Simulation summary

1. NiIn in P6/mmm, on the lattice of CuIn: HSEsol (remark: without LO-TO splitting) top zone-centre optical mode 216 cm⁻¹
2. BeZnGe₂As₄ in I4̄: r2SCAN (remark: without LO-TO splitting) top zone-centre optical mode 508 cm⁻¹
3. cubic perovskite BaRuO₃ in Pm3̄m: LDA (remark: without LO-TO splitting) top zone-centre optical mode 554 cm⁻¹ [measured: BaRuO3 (9-layer polytype, R-3m): highest zone-centre phonon = 625 cm⁻¹ (single crystal, 300 K, Raman scattering)]
4. C15 NbCr2 in Fd-3m, +1.5% biaxial strain in the (001) plane, other dimensions held: r2SCAN (remark: without LO-TO splitting) top zone-centre optical mode 385 cm⁻¹
5. Hg₂Zn₃SSe₄ in R3m, (112̄0) biaxial strain, ε_∥ = +3.6%, ε_⊥ = 0: PET-OMAD-S (machine-learned potential) (remark: without LO-TO splitting) top zone-centre optical mode 273 cm⁻¹
6. LuInN₂ in I4₁/amd: r2SCAN (remark: without LO-TO splitting) top zone-centre optical mode 512 cm⁻¹
7. GaAlPAs in R3m, uniaxial strain ε = -1% along [0001]: GFN1-xTB (tight binding) (remark: without LO-TO splitting) top zone-centre optical mode 395 cm⁻¹
8. BaPd₂Sn₂ in C2/m, uniaxial strain ε = +1.6% along [100]: PBEsol (remark: without LO-TO splitting) top zone-centre optical mode 186 cm⁻¹
9. BN in Fmm2, +1.8% shear strain between [001] and [010]: rVV10 (remark: without LO-TO splitting) top zone-centre optical mode 1323 cm⁻¹ [measured: unstrained BN (hexagonal, AA' stacking, P63/mmc): highest zone-centre phonon = 1367 cm⁻¹ (infrared spectroscopy)]
10. Hg₄ZnSe₂Te₃ in R3m: rev-vdW-DF2 (remark: doubtful: the pseudopotential, basis or grid may have caused an error; without LO-TO splitting) top zone-centre optical mode 187 cm⁻¹
11. LuCu₄In in F4̄3m: HISS (remark: without LO-TO splitting) top zone-centre optical mode 272 cm⁻¹
12. Co2GaAl in Fm-3m: SOGGA (remark: without LO-TO splitting) top zone-centre optical mode 351 cm⁻¹
13. Y₂CoPtC in P4/mmm: PBEsol (remark: without LO-TO splitting) top zone-centre optical mode 873 cm⁻¹
14. β-PdCu, -1.5% (111) biaxial strain: PET-OMAD-S (machine-learned potential) (remark: without LO-TO splitting) top zone-centre optical mode 240 cm⁻¹
15. TiPdGe in P6̄2m: HSE06 (remark: without LO-TO splitting) top zone-centre optical mode 265 cm⁻¹
16. D03 Fe₃Si, uniaxial strain ε = -0.8% along [001]: PET-OMat-S (machine-learned potential) (remark: without LO-TO splitting) top zone-centre optical mode 339 cm⁻¹
17. BaAu₂PbTe₄ in I222: HSE06 (remark: without LO-TO splitting) top zone-centre optical mode 183 cm⁻¹
18. Ba2SiAl in R3m: HISS (remark: without LO-TO splitting) top zone-centre optical mode 420 cm⁻¹
19. In2GaAlAs4 in I-42m: r2SCAN (remark: without LO-TO splitting) top zone-centre optical mode 332 cm⁻¹
20. AlGeO₃ in P3̄1m: PET-MAD-S 1.6 (machine-learned potential) (remark: without LO-TO splitting) top zone-centre optical mode 791 cm⁻¹
21. TlAlS₂ in C2/c: HSE06 (remark: doubtful: it relaxed to a cell whose proportions differ from the given one's by over 8%; without LO-TO splitting) top zone-centre optical mode 509 cm⁻¹
22. SrPbMgO₂ICl in Cm: MACE-MPA-0 (machine-learned potential) (remark: without LO-TO splitting) top zone-centre optical mode 600 cm⁻¹
23. Ta2WSiC4 in P3m1, +1.6% biaxial strain in the (0001) plane: HSE06 (remark: without LO-TO splitting) top zone-centre optical mode 730 cm⁻¹
24. Rb5CuSbAs in R3m: r2SCAN (remark: without LO-TO splitting) top zone-centre optical mode 261 cm⁻¹